Computed values

With HSE06 hybrid DFT, we obtain for Li2MoO4 in R-3 an electronic contribution to the dielectric constant of 2.66.
Calculations on AlAs (r2SCAN-optimized structure) with r2SCAN with independent particles and r2SCAN's gap yield an electronic contribution to the dielectric constant of 8.43. In experiments on it, the electronic permittivity is 8.16.